First-principles data

Calculations on BaCaCo2O5 (P4/nbm) with r2SCAN+U+rVV10 yield a formation energy of -2.11 eV/atom. With r2SCAN+U, we obtain for FeS$_2$O$_6$F$_2$ (P-1) a formation energy of -1.72 eV/atom. Calculations on the iron copper beryllium silicide Fe$_3$CuBe$_2$Si$_2$ (P-4m2) with r2SCAN meta-GGA yield a shear modulus of 103 GPa and a Young's modulus of 258 GPa. Calculations on the potassium strontium gadolinium sulfide KSr$_2$GdS$_4$ (I4/mmm) with r2SCAN meta-GGA yield a net magnetic moment of 0.00 μB/atom. Calculations on SmAg2Sn2 (I4/mmm) with DFT (PBEsol) yield a PBEsol gap of the bands other than f, at the valence in the Hubbard-I limit of 0.0 eV. Calculations on NaZn4As3 (Amm2) with r2SCAN+rVV10 yield a bulk modulus of 41 GPa. With r2SCAN+rVV10, we obtain for Tl2SrSnS4 (P21212) a computed least direct gap of 1.80 eV. With PBEsol+DMFT at 600 K, we obtain for Cs2NiAuO4 (P-1) (double counting: following, kelvin: 600) a magnetic ions' share of the states at the poorer edge of the gap by DMFT, taken as 0 if there is no gap or a wide band sets it of 34 %. With r2SCAN meta-GGA, we obtain for CsNaAs$_2$O$_6$ (P1) a density of 3.55 g/cm³, an energy above competing phases of 35 meV/atom and a cohesive energy of 4.07 eV/atom. Calculations on lanthanum metaborate (LaB$_3$O$_6$) (P2$_1$) with r2SCAN meta-GGA yield a computed band gap of 5.43 eV. With r2SCAN meta-GGA, we obtain for MnMo2O4 (P2) a formation energy of -1.83 eV/atom. With r2SCAN meta-GGA, we obtain for Rb2KAlF6 (Fm-3m) a shear modulus of 22 GPa and a Young's modulus of 56 GPa. With DFT (PBE), we obtain for the lithium germanide Li$_3$Ge (Cmmm) a density of 2.37 g/cm³, a cohesive energy of 2.45 eV/atom and a states at Fermi level of 0.25 per eV per atom. Calculations on the potassium barium zinc antimonide KBaZn$_2$Sb$_4$ (P4mm) with r2SCAN+rVV10 yield a density of 5.49 g/cm³, an energy above competing phases of 46 meV/atom, a cohesive energy of 2.74 eV/atom and a states at Fermi level of 0.30 per eV per atom. Calculations on the palladium vanadium bromide PdV$_2$Br$_6$ (P-31m) with r2SCAN+U+rVV10 yield a density of 4.97 g/cm³ and an energy above competing phases of 14 meV/atom. With r2SCAN meta-GGA, we obtain for YAlF6 (Fm-3m) a density of 3.04 g/cm³, an energy above competing phases of 43 meV/atom and a cohesive energy of 5.76 eV/atom. Calculations on Zr2TiO3 (P-62m) with r2SCAN+U (remark: the magnetic order is undecided) yield a largest atomic moment of 0.31 μB, a magnetisation of 0.00 T, a size of the spin polarisation at Fermi level of 0.0 % and a lead of parallel spins over the best other order of -3 meV per magnetic atom. Calculations on Na$_2$SBr$_6$ (R-3) with r2SCAN+rVV10 yield a net magnetic moment of 0.00 μB/atom. Calculations on LiMnF4 (I41md) with r2SCAN meta-GGA yield a largest atomic moment of 3.25 μB, a magnetisation of 0.70 T and a lead of parallel spins over the best other order of 4.1 meV per magnetic atom. Calculations on the sodium manganese iron hydride NaMnFeH$_7$ (R3m) with DFT (PBE) yield a net magnetic moment of 0.00 μB/atom. With r2SCAN+rVV10, we obtain for calcium hydroxide bromide (Ca(OH)Br) (P6$_3$mc) a computed band gap of 5.19 eV. With r2SCAN+rVV10, we obtain for Eu2SiSe4 (P21) a volume of 26.6 Å³/atom. Calculations on La2Mn2O5N (C2) with r2SCAN meta-GGA yield a net magnetic moment of 0.00 μB/atom. Calculations on BiCdO2Br (Cmcm) with HSE06 hybrid DFT yield a computed band gap of 2.92 eV. Experiment gives BiCdO2Br (alloy, I4/mmm) a band gap of 2.76 eV (nanostructure, diffuse reflectance).